[HSE06 hybrid DFT] RbGa3S5 [P21/c]: computed minimum direct band gap = 3.96 eV
[HSE06 hybrid DFT] 1T-ZrSe2 [P-3m1]: computed minimum direct band gap = 1.80 eV [experiment: smallest direct gap 1.61 eV]
[r2SCANh] Na2Zn4W4SiO16F6 [C2/m]: computed minimum direct band gap = 4.54 eV, computed fundamental gap including spin–orbit effects = 4.40 eV, ρ = 6.32 g/cm3, energy above the lowest-energy combination of other phases = 36 meV/atom
[HSE06 hybrid DFT] Hg2MoO4 [Pc]: computed minimum direct band gap = 3.45 eV, computed fundamental gap including spin–orbit effects = 2.93 eV, ρ = 7.75 g/cm3, energy above the lowest-energy combination of other phases = 69 meV/atom
[HSE06 hybrid DFT] AuAlO2 [Pna21]: computed minimum direct band gap = 3.06 eV, computed fundamental gap including spin–orbit effects = 2.78 eV
[r2SCAN meta-GGA] LiCaN [P213], non-spin-polarized: computed minimum direct band gap = 2.67 eV
[HSE06 hybrid DFT] ordered K0.5Na0.5SbSe2 [P-1]: computed minimum direct band gap = 1.87 eV, computed fundamental gap including spin–orbit effects = 1.69 eV
[r2SCANh] Mn3Ti2SnO12 [Cmm2]: computed minimum direct band gap = 1.87 eV, ρ = 5.28 g/cm3, energy above the lowest-energy combination of other phases = 43 meV/atom
[HSE06 hybrid DFT] SrPt4As6 [C2/c]: computed minimum direct band gap = 0.52 eV, ρ = 10.15 g/cm3, energy above the lowest-energy combination of other phases = -51 meV/atom
[HSE06 hybrid DFT] K3NaCa(CN2)3 [R-3m]: computed minimum direct band gap = 5.00 eV
[HSE06 hybrid DFT] TmCrS3 [P6322] (remark: 4f levels left out): computed minimum direct band gap = 2.44 eV, computed fundamental gap including spin–orbit effects = 2.25 eV
[r2SCANh] SrAg2O4 [I41/a]: computed minimum direct band gap = 2.27 eV, ρ = 6.40 g/cm3
[HSE06 hybrid DFT] K4Mg2ZrTiSi4 [P-42m]: computed minimum direct band gap = 1.10 eV
[HSE06 hybrid DFT] ordered Ga0.25Al0.75As [P63mc]: computed minimum direct band gap = 1.88 eV [experiment: Ga0.25Al0.75As (alloy, F-43m): smallest direct gap 2.42 eV (300 K, Schottky barrier photoresponse)]
[HSE06 hybrid DFT] Li3ScTi4Co2Ni3Ge5 [P1]: computed minimum direct band gap = 1.33 eV
[HSE06 hybrid DFT] PbGe5O12 [P2]: computed minimum direct band gap = 2.54 eV, computed fundamental gap including spin–orbit effects = 2.56 eV
[HSE06 hybrid DFT] SrPdO3 [Pnma]: computed minimum direct band gap = 1.29 eV
[HSE06 hybrid DFT] MgZnGeO4 [Imma]: computed minimum direct band gap = 4.05 eV, computed fundamental gap including spin–orbit effects = 4.05 eV, ρ = 5.27 g/cm3, energy above the lowest-energy combination of other phases = 43 meV/atom
[r2SCAN+U] LaLuV2O6 [P21]: computed minimum direct band gap = 1.08 eV
[HSE06 hybrid DFT] Pd2Ga2O7 [C2/m]: computed minimum direct band gap = 2.56 eV
[r2SCAN+D4] orthorhombic V2O5 [Pmmn]: computed minimum direct band gap = 2.41 eV [experiment: smallest direct gap 2.3 eV (powder, diffuse reflectance)]
[r2SCAN+U] BiFeO3 [Pna21]: computed minimum direct band gap = 2.67 eV
[HSE06 hybrid DFT] Sr8Bi4OF2 [I4/mmm]: computed minimum direct band gap = 1.44 eV
[HSE06 hybrid DFT] La3Cu3Bi2Sb2 [I213]: computed minimum direct band gap = 0.59 eV